DFT results

HSE06 run on CrZnTe2 (space group R-3m, No. 166) (remark: not the ground state) finished: largest single-site spin moment (m_max) = 3.732 μB
PBE run on Hf3Ti6Os4Co (space group P63/mmc, No. 194) finished: largest single-site spin moment (m_max) = 0.000 μB
PBE run on Lu4NiP (space group P4/mcc) finished: largest single-site spin moment (m_max) = 0.000 μB
WC run on VO (space group R-3m, No. 166) finished: largest single-site spin moment (m_max) = 1.965 μB
r²SCAN run on half-Heusler GdPtBi finished: largest single-site spin moment (m_max) = 6.816 μB [lab value: ordered moment = 7.6 μB (half-Heusler (MgAgAs type), for Gd, 0 K, neutron powder diffraction)]
HSE06 run on Na6VWO8 (space group P2, No. 3) finished: largest single-site spin moment (m_max) = 0.738 μB
PBE run on Ni15Cu4Ga (space group P4/mmm, No. 123) finished: largest single-site spin moment (m_max) = 0.530 μB
HSE06 run on MnFeAuAl (space group F-43m, No. 216) finished: largest single-site spin moment (m_max) = 3.814 μB
PBE run on CuCr4AlS8 (space group F-43m, No. 216) finished: largest single-site spin moment (m_max) = 2.896 μB [lab value: ordered moment = 2.2 μB (for Cr, 2 K, powder neutron diffraction)]
r²SCAN run on K2CuMn3F12 (space group R-3m, No. 166) finished: largest single-site spin moment (m_max) = 4.020 μB
PBE+U run on EuCoZn4 (space group Pmma, No. 51) finished: largest single-site spin moment (m_max) = 6.730 μB
PBE run on Na8CrAs4 (space group Fd-3m, No. 227) finished: largest single-site spin moment (m_max) = 2.290 μB
PBE+U run on Ag6MnO4 (space group P42/nmc) finished: largest single-site spin moment (m_max) = 4.500 μB
PBE+U run on NaTi4Ni3O12 (space group Im-3, No. 204) finished: largest single-site spin moment (m_max) = 1.690 μB
PW91+U run on InSbNi2O6 (space group R3, No. 146), +2% equibiaxial strain in (0001), other strain components zero finished: largest single-site spin moment (m_max) = 1.727 μB [lab value: InSbNi2O6 (R3): ordered moment = 1.89 μB (for Ni, at 1.7 K, by neutron diffraction, on a powder)]
PBE+U run on Cd2MnFeF10 (space group P21/c, No. 14) finished: largest single-site spin moment (m_max) = 4.420 μB